- Mg4Te3S (space group Pmm2), P on S's site: r2SCAN+rVV10, against HSE06's band edges acceptor ionization energy 1.06 eV, depth of the deepest CTL from the closest band edge 1.06 eV
- La5Ge2C2(120) (space group No. 55): r2SCAN+rVV10 surface energy per unit area 1.09 J m⁻²
- Y2BC (space group No. 12): vdW-DF3-opt2 mass density 4.52 g/cm^3, energy above the lowest-energy combination of other phases 5 meV atom⁻¹, electronic density of states at the Fermi level N(EF) 0.45 per eV per atom
- SbAsO4 (space group P21/m), Se on As's site: the study of a defect in HSE06 (with r2SCAN+rVV10's lattice and size correction) HSE06 defect acceptor level above the VBM 2.13 eV, HSE06-calculated depth ΔE of the deepest defect level from the closer of Ec and Ev 2.13 eV, dopant donor level below the CBM (HSE06) 2.68 eV
- antiperovskite Sr3BiN: QSGW theoretical bandgap 1.60 eV; vs measured: optical gap 0.89 eV (at an unstated temperature, by diffuse reflectance, on a powder)
- MnGaB (space group No. 65): DFT-r2SCAN largest atom-resolved magnetic moment 2.45 Bohr magnetons, volume magnetization μ0M 0.00 T, magnitude of the spin polarisation P at the Fermi energy 0.00 %, E(lowest non-FM order) − E(FM) -8 meV per magnetic atom
- CaAgMg28Cr2O32 (space group No. 42): DFT-HSE06 E_form -2.64 eV atom⁻¹
- Gd2Co2GaC (space group No. 71): DFT-r2SCAN shear modulus G 37 GPa, modulus of elasticity in tension 101 GPa
- Zr3Pt3Sb4 (space group No. 220): HSEsol E_form -1.03 eV atom⁻¹
- VFe2Be(111) (space group No. 225): DFT-r2SCAN surface energy per unit area 2.43 J m⁻²
- Ag2CdSiSe3S (space group No. 8), Ni_{Si}: r2SCAN+rVV10, against HSE06's band edges donor energy level below the bottom of the conduction band 1.49 eV, acceptor ionization energy 0.55 eV, depth of the deepest CTL from the closest band edge 0.55 eV, defect emission peak energy 0.87 eV, defect capture barrier Eb (classical) 2.09 eV
- Mg2ZnSe2S (space group No. 36): DFT-r2SCAN V/N 23.9 Å^3/atom
- Y2HfN3 (space group No. 71), N_{i}: DFT-r2SCAN Eb of one added N atom -1.36 eV, change in cell volume induced by one extra nitrogen atom 10.4 Å3, change in total cell magnetisation on addition of one nitrogen atom 0.00 Bohr magnetons
- UAu2 (space group P6/mmm): DFT-r2SCAN net magnetic moment μ 0.00 Bohr magnetons per atom
- In6TeO12 (space group R-3): DFT-r2SCAN theoretical minimum direct band gap 1.92 eV
- PuIn5 (space group No. 65): DFT-r2SCAN average energy of a set of vacancies 0.35 eV
- Sc3GaN(100) (space group No. 221): r2SCAN+rVV10 surface energy per unit area 1.66 J m⁻²
- Lu17Al6CrO36 (space group No. 1): DFT-r2SCAN B0 177 GPa
- Ni2Sn (space group P63/mmc), (0001) surface, no spin: r2SCAN+rVV10 (remark: perhaps lowered by a distortion) surface energy per unit area 1.44 J m⁻²
- Hf3InN (space group Cmcm), dilute V solute: DFT-r2SCAN enthalpy of solution of V 0.35 eV, vanadium solution energy E_sol at saturation 0.35 eV, change in crystal volume on incorporating a single vanadium impurity -4.3 Å3
- Bi4Sb2S9 (space group No. 15), Ge_{Bi}: the study of a defect in HSE06 (with r2SCAN+rVV10's lattice and size correction) donor level below the CBM (HSE06) 0.96 eV, HSE06 defect acceptor level above the VBM 1.03 eV, HSE06-calculated depth ΔE of the deepest defect level from the closer of Ec and Ev 0.96 eV
- Cu5Sn7(211) (space group No. 107): DFT-r2SCAN (remark: perhaps lowered by a distortion) surface energy per unit area 0.43 J m⁻²
- Nb4AgC2 (space group No. 63): DFT-r2SCAN net magnetic moment μ 0.00 Bohr magnetons per atom
- MnOs (space group No. 51): DFT-r2SCAN largest atom-resolved magnetic moment 3.20 Bohr magnetons, volume magnetization μ0M 0.00 T, magnitude of the spin polarisation P at the Fermi energy 0.00 %, E(lowest non-FM order) − E(FM) -15 meV per magnetic atom